Computed values

tetragonal mercury indium selenide (HgIn₂Se₄) (space group I4̄) by PBE0 -> ΔHf -0.60 eV/atom
ferroelectric lithium tantalate by revPBE+D3 -> a-axis lattice constant 5.136 angstrom, unit-cell edge length c 13.819 angstrom [lab value: a = 5.151, c = 13.775 Å (synchrotron powder X-ray diffraction)]
Heusler Pd₂TiSn (space group Fm3̄m) by MS2 -> average volume per atom 16.5 Å^3/atom
B2 LaMg (space group Pm3̄m) by B3LYP -> a-axis lattice constant 4.012 angstrom [lab value: a = 3.98 Å (B2)]
hexagonal La₃CuGeSe₇ (space group P6₃) by PBE -> a-axis lattice constant 10.804 angstrom, unit-cell edge length c 6.214 angstrom [lab value: a = 10.725 Å (hexagonal)]
brownmillerite-type dicalcium ferrite by PBE0 -> elastic stiffness c33 230 GPa, elastic stiffness c44 71.8 GPa, elastic stiffness c66 68.4 GPa
rutile nickel(II) fluoride by PBE0 -> elastic stiffness c33 220 GPa, elastic stiffness c44 45.6 GPa, elastic stiffness c66 98.4 GPa [lab value: C33 220.8 GPa (300 K, ultrasonic pulse superposition), C44 46.5 GPa (300 K, ultrasonic pulse superposition), C66 99.4 GPa (300 K, ultrasonic pulse superposition)]
Ru2TiSi (space group Fm-3m) by LAK -> average volume per atom 13.6 Å^3/atom
monoclinic KCu₃S₂ (space group C2/m) by r²SCAN+D4 -> a-axis lattice constant 14.446 angstrom, unit-cell parameter b 3.848 angstrom, unit-cell edge length c 8.181 angstrom, lattice parameter β 113.04 degrees [lab value: a = 14.773, b = 3.946, c = 8.182 Å (single crystal, X-ray diffraction, on the paper's own axes)]
Bi2Mo3O12 (space group P21/c), on the r2SCAN structure by LC-ωPBE -> theoretical smallest valence-to-conduction band separation at the same k-point 8.71 eV [lab value: band gap 2.88 eV]
cubic yttrium gallium garnet (Y₃Ga₅O₁₂) (space group Ia3̄d) by LAK -> a-axis lattice constant 12.393 angstrom [lab value: a = 12.27 Å (garnet)]
cubic zinc cobaltite (ZnCo₂O₄) (space group Fd3̄m) by r²SCAN0 -> average volume per atom 9.2 Å^3/atom